Computed values

trigonal Ge₂SbAuTe₅ in P3m1, #156, Bi on the Ge site (site 1 of 2), substituted fraction x = 1/8
functional: DFT (r2SCAN)
density of states N(E) averaged over approximately EF ± 0.4 eV: 0.479 states/eV per atom

hydrophilite (calcium chloride)
functional: GLLB-SC
computed minimum direct energy gap: 9.796 eV
measured: band gap 10.5 eV (single crystal, XPS and quantum yield)

rhombohedral scandium aluminum gallium oxide Sc₂AlGaO₆ in R3, #146
functional: SevenNet-0 (machine-learned potential)
Hill shear modulus: 79.74 GPa
Young's modulus E in the Hill approximation: 208.1 GPa
maximum zone-centre vibrational frequency of the computational cell: 655.9 cm⁻¹
mixing energy relative to ScAlO₃ and ScGaO₃ in the R3c structure: 2.971 meV atom⁻¹

InGa15Sb16 in I-43m
functional: r2SCANh
computed widest band gap in the vicinity of the Fermi level: 0.600 eV
computed highest occupied to lowest unoccupied eigenvalue gap: 0.600 eV

monoclinic MnP₂GeSe₆ in C2, #5
functional: DFT (LDA)
net spin moment: 0.50 Bohr magnetons per atom

monoclinic indium gallium selenide In₅GaSe₆ in Cm, #8, isolated sheet, 1 monolayer
functional: HSE06@PBE
computed bandgap: 2.24 eV

monoclinic PtSn₂S₂Se₄ in Cm, #8, isolated sheet, 1 monolayer
functional: PET-OMat-S+D3(BJ) (machine-learned potential)
cleavage energy Ecl: 0.40 J/m^2

Ga3InN4 in Cm, (010) surface, 8.3 Å film
functional: DFT-PBE
computed bandgap: 1.03 eV
measured: In0.25Ga0.75N (alloy, wurtzite, P63mc): band gap 2.71 eV (film, spectroscopic ellipsometry)